First-principles data

wurtzite AlSb, (11-20) face, 10.9 Å film | DFT-r2SCAN (remark: doubtful: it includes the strain energy of another functional's geometry) | surface energy σ: 0.59 J m⁻²
orthorhombic In3AsSbP [Cmc21] | DFT-PBE | mean bond length at the P site for 6-fold coordination: 2.844 angstrom
tetragonal IrRhAl2 [P4/mmm], (110) face, 8.4 Å film | PET-OMat-S (machine-learned potential) | surface energy σ: 1.79 J m⁻²
orthorhombic AgInS2 [Pna21], (010) face, 8.2 Å film | WC (remark: doubtful: it includes the strain energy of another functional's geometry) | surface energy σ: 0.38 J m⁻²
CsKAgInBr6 [F-43m] | DFT (LDA) | highest phonon frequency at q = 0 for the cell used in the calculation: 191.2 1/cm
monoclinic Pb7S6Se [C2/m], neutral S self-interstitial (S_i), 28-atom cell | HSE06@PBE | calculated widest band gap in the vicinity of the Fermi level: 0.785 eV | calculated HOMO-LUMO gap: 0.785 eV
Mg2SSe [Cm], neutral Mg vacancy (site 6 of 6), 36-atom cell, from the pure elements | DFT-r2SCAN | formation energy: 5.69 eV
orthorhombic WMo2ReS8 [Pmm2], substitutional Bi impurity at the Mo site (Bi_Mo) (site 2 of 2), 1 in 4 | LAK | mean density of states in a window of roughly ±0.4 eV centred on EF: 0.372 states/eV per atom
rhombohedral Pt2STe [R3m], sheet, 2 layers | PBE+D3(BJ) | energy of cleavage: 0.97 J m⁻²
CaAgAs [P-62m] | DFT-r2SCAN | crystallographic density Dx: 5.771 g/cm3 | ⟨dNN⟩: 2.830 angstrom | lattice parameter a: 7.204 angstrom | unit cell dimension c: 4.281 angstrom | mean bond length at the As site for 9-fold coordination: 2.919 angstrom; vs experiment: a = 7.204, c = 4.27 Å (hexagonal P-62m, powder XRD)
Cd2NF [R-3m], neutral Cd vacancy, 28-atom cell | DFT-PBEsol (remark: doubtful) | mean density of states in a window of roughly ±0.4 eV centred on EF: 0.245 states/eV per atom
trigonal MnFeTe2 [P-3m1], (11-20) face, 4.1 Å film | DFT-PBE | surface energy σ: 0.27 J m⁻²